Calculated properties

Co3Au3Sn2 (No. 160), under 2 GPa pressure by LDA → magnetic moment per atom 0.42 μB/atom
Co6PtNi (No. 187), [11-20] axis strained uniaxially by +2% by BLYP → magnetic moment per atom 1.36 μB/atom
rutile molybdenum(IV) oxide, [110] axis strained uniaxially by -2% by PBE → magnetic moment per atom 0.66 μB/atom
CdNi3O4 (No. 221) by PBEsol → magnetic moment per atom 0.69 μB/atom
AgMnBO3 (No. 15) by r²SCAN → magnetic moment per atom 0.00 μB/atom
IrCo (No. 166), -2.4% isotropic strain within the (0001) plane by PBEsol → magnetic moment per atom 0.00 μB/atom
CdCl2-type manganese dichloride by mBJ (remark: not the ground state) → magnetic moment per atom 1.67 μB/atom
Fe2Au3Ni3 (No. 115) by SCAN → magnetic moment per atom 1.11 μB/atom
Cr2CO (No. 166) by PBE (remark: not the ground state) → magnetic moment per atom 0.69 μB/atom
Mn2ZnTe3 (P-3m1) by HSEsol → magnetic moment per atom 1.59 μB/atom
L12 MnPd3 (No. 221) by PBE → magnetic moment per atom 1.13 μB/atom
Li4RuIrO6 (No. 5) by PBEsol → magnetic moment per atom 0.25 μB/atom
Ni (Im-3m) by PBE → magnetic moment per atom 0.59 μB/atom; vs lab value: Ni (bcc, Im-3m): saturation moment per atom 0.52 μB (film, grown on GaAs(100), thickness up to 3.5 nm)
PbCNi3 (No. 221), at the lattice parameters of MgCNi3 by PBEsol → magnetic moment per atom 0.00 μB/atom
SbVSe4 (No. 187), +2% isotropic strain within the (11-20) plane by PBE+D3(BJ) → magnetic moment per atom 0.16 μB/atom
MnTa (Cmmm) by PBEsol → magnetic moment per atom 0.21 μB/atom
B2 MnRh by LDA (remark: doubtful: the run may have ended in a false, metastable or unconverged electronic or spin state) → magnetic moment per atom 0.00 μB/atom
Fe2CoPt (Amm2), +1.5% uniaxial strain along [001] by PBE → magnetic moment per atom 1.89 μB/atom
Heusler Co2FeGa by LDA → magnetic moment per atom 1.22 μB/atom; vs lab value: saturation moment per atom 1.292 μB
CuAlCr4S8 (No. 216), under 12 GPa pressure by SCAN → magnetic moment per atom 0.86 μB/atom
Co3Ni3Cd2C2 (No. 99), +0.5% isotropic strain within the (110) plane by PBE → magnetic moment per atom 0.10 μB/atom
InMnO2 (No. 33) by PBE+U → magnetic moment per atom 0.00 μB/atom
CdCl2-type NiCl2 (R-3m), -1% biaxial strain in the (0001) plane by LDA → magnetic moment per atom 0.67 μB/atom
CoRhPdSn (No. 216), under 15 GPa pressure by PBEsol → magnetic moment per atom 0.44 μB/atom
MnCo2Ni (No. 51) by PBE → magnetic moment per atom 1.30 μB/atom
Ca2FeGe2O7 (P-421m) by r²SCAN → magnetic moment per atom 0.00 μB/atom
EuAg3Hg2 (No. 65) by LDA (VWN) → magnetic moment per atom 1.18 μB/atom
CoNi2Cu (No. 187), at the lattice parameters of RuNi2Cu by WC → magnetic moment per atom 0.72 μB/atom
Na2Fe2B2O7 (No. 163) by r²SCAN → magnetic moment per atom 0.00 μB/atom
TiVO4 (I-4m2), started as Pmn21 by LDA → magnetic moment per atom 0.13 μB/atom
Tl2NiZrTe4 (I-42m) by PBEsol → magnetic moment per atom 0.15 μB/atom
V4TlMn3O12 (No. 204) by r²SCAN → magnetic moment per atom 0.90 μB/atom